Calculated properties

## LaScIr (P4/nmm)
rSCAN results
formation energy from the elements: -0.80 eV per atom

## tetragonal In3CuSb2Te2 (P-4m2), under uniaxial strain of -3% in the [100] direction
PET-OMAD-S (machine-learned potential) results
lowest zone-center optical phonon frequency (negative if imaginary): 35.49 cm-1

## monoclinic SnAgAuBaGe (C2)
DFT-HSE06 results
volume: 24.8 A^3/atom

## Ti2NiSi (P4/mmm)
DFT-PBEsol results
θ_D from elastic constants: 380.1 K

## TaNbAs2 (Pc)
PET-OMat-S (machine-learned potential) results
formation energy from the elements: -0.59 eV per atom

## Mg2BrI3 (Pm)
PET-OMAD-S+D3(BJ) (machine-learned potential) results
volume: 29.5 A^3/atom

## trigonal Sn2Nb3S5Se5 (P3m1)
r2SCAN+rVV10 results
formation energy from the elements: -0.82 eV per atom

## orthorhombic Zn2YGe (Amm2)
DFT-r2SCAN results
formation energy from the elements: -0.45 eV per atom

## orthorhombic GeS2 (Fdd2)
DFT-r2SCAN results
lattice parameter b: 22.70 angstrom
D_calc: 2.706 g/cc
average nearest-neighbor distance: 2.226 angstrom
measured: a = 11.66, b = 22.34, c = 6.86 Å (diffraction, on the paper's own axes), density = 2.94 g/cm³ (orthorhombic, 287 K)

## tetragonal NbLaMg2O6 (I4/m)
DFT-HSE06 results
remark: doubtful
hole effective mass m_h* harmonically averaged over directions: 1.306 m_0

## tetragonal InRhHf4 (P4/mmm), (001) in-plane biaxial strain of -2.4%
DFT (LDA) results
DOS near E_F (about ±0.2 eV): 0.786 states/eV per atom

## hexagonal Zr2GeN (P63/mmc)
DFT-r2SCAN results
volume: 15.9 A^3/atom